- cattierite (cobalt disulphide): HSE06+D3 (remark: near a switch in D3) bulk modulus 103 GPa; vs experiment: bulk modulus = 94 GPa (X-ray diffraction in a diamond anvil cell)
- paraelectric caesium dihydrogen phosphate: LAK, Reuss's bound, as under hydrostatic pressure bulk modulus 24 GPa
- olivine-type beryllium aluminium oxide: HSEsol bulk modulus 245 GPa; vs experiment: bulk modulus = 242 GPa (high-pressure X-ray diffraction)
- B2 TmZn: PBEsol bulk modulus 73 GPa; vs experiment: bulk modulus = 70.7 GPa (300 K)
- cubic diindium trioxide: revPBE bulk modulus 134 GPa; vs experiment: bulk modulus = 184 GPa (powder, synchrotron XRD in diamond anvil cell at room temperature)
- portlandite calcium dihydroxide: BEEF-vdW bulk modulus 24 GPa; vs experiment: bulk modulus = 33 GPa
- α-As2Te3 (space group C2/m): r2SCAN bulk modulus 18 GPa; vs experiment: bulk modulus = 24 GPa (powder, high-pressure X-ray diffraction)
- beta-GaS (space group P63/mmc): OFR2, Reuss's bound, as under hydrostatic pressure bulk modulus 15 GPa; vs experiment: bulk modulus = 37 GPa